Computed values

DFT (r2SCAN) gives BaCaPb (Pnma) a V/N of 38.9 Å³ per atom.

DFT-PBE gives BaAl2S4 (Cccm) a V/N of 26.2 Å³ per atom.

DFT (r2SCAN) predicts that B4CO4 (Cc) has a V/N of 6.7 Å³ per atom.

DFT (r2SCAN) predicts that tetragonal Fe2B has a V/N of 9.2 Å³ per atom. Experiment gives it a volume of 9.24 Å³/atom (diffraction).

r²SCAN+rVV10 predicts that alpha-MoCl3 has a V/N of 22.7 Å³ per atom. Experiment gives it a volume of 22.22 Å³/atom (diffraction).

optB86b-vdW gives Tl2ThF6 (P-62m) a V/N of 17.5 Å³ per atom.

r²SCAN+U predicts that Na2NiPdO4 (P2/m) has a V/N of 10.6 Å³ per atom.

r²SCAN+rVV10 gives CsRbFe2Te4 (Cm) a V/N of 35.4 Å³ per atom.

DFT (r2SCAN) gives MgFeInS4 (P2_1/m) a V/N of 22.6 Å³ per atom.

DFT (r2SCAN) predicts that Sc4AsP2 (I-42d) has a V/N of 18.3 Å³ per atom.

r²SCAN+rVV10 predicts that TiTaTe4 (P-31m) has a V/N of 27.4 Å³ per atom.

DFT (r2SCAN) predicts that Cs2Zn3GaP4 (C222) has a V/N of 24.1 Å³ per atom.

DFT (r2SCAN) gives Ti4MoAl3 (I4/mmm) a V/N of 15.9 Å³ per atom.

DFT-PBE gives HgSe (Pnma) a V/N of 31.9 Å³ per atom. Measurements on HgSe (F-43m) find a volume of 27.98 Å³/atom (diffraction).

DFT (r2SCAN) predicts that CdThBr6 (P-31c) has a V/N of 36.7 Å³ per atom.

r²SCAN+U+rVV10 predicts that CrVTeBr3 (Pmc2_1) has a V/N of 25.9 Å³ per atom.